First-principles data

Crystal, Symmetry, System, measured, Functional, Remark, Result
RbPBr₆, C2/m, -, -, HSE06 hybrid DFT, -, E_form -0.7 eV/atom
zinc-blende BeS, F-43m, -1.5% biaxial strain in the (001) plane, -, MS-PBEl, -, volume 14 Å^3/atom
WRuNi₂, I4̄m2, -, -, LAK, -, E_form 0.0 eV/atom
GeS₂, P4₂/mnm, -, GeS2 (I-42d): volume 22.88 Å³/atom (diffraction), r2SCAN meta-GGA, -, volume 20 Å^3/atom
BeAu₂SiTe₄, I4̄, -, -, r2SCAN meta-GGA, doubtful: two programs disagree under PBEsol, "κL,c(300 K) 0.371 W m-1 K-1"
V₂O, P3̄m1, -, -, HISS, without LO-TO splitting, ω_max(Γ) 515 1/cm
Fe₂Zn₂OTe₃, C222, -, -, PET-OMat-S (machine-learned potential), -, volume 23 Å^3/atom
Hf₄SSe₇, P3m1, -, -, rVV10, -, lowest zone-centre optic mode frequency (negative when imaginary) 14.76 1/cm
Sc₃AlN₄, Amm2, -, -, HSE06 hybrid DFT, -, calculated bandgap 3.5 eV
Mg₂SnSiN₄, I4̄2m, at a pressure of 4 GPa, -, r2SCAN meta-GGA, -, lattice parameter a 4.478 Å; lattice constant c 9.402 Å; volumetric mass density 4.429 g cm⁻³; average nearest-neighbour interatomic distance 1.868 Å; smallest first-neighbour distance of nitrogen 1.756 Å; maximum first-shell bond length around nitrogen 1.756 Å
Nb3Ru, Immm, -, -, HSE06 hybrid DFT, without LO-TO splitting, ω_max(Γ) 268 1/cm
Mg₄IrPdIn₂, P6̄m2, -, -, r²SCAN+rVV10, -, volume 19 Å^3/atom
HfPb2GeO8, Cmmm, -, -, r2SCAN meta-GGA, -, electron effective mass 0.21 m0
Ni₂Ga₂Sn, P3̄m1, -1.5% (0001) biaxial strain, -, HSE06 hybrid DFT, -, lowest zone-centre optic mode frequency (negative when imaginary) 109.7 1/cm
PtNi₂Ge₄, R3̄m, -, -, r²SCAN+rVV10, -, mean density of states in a window of roughly ±0.2 eV centred on EF 0.313 states/eV per atom
Mg₂Ge₂As₃P, C2, -, -, MACE-MPA-0 (machine-learned potential), -, E_form -0.3 eV/atom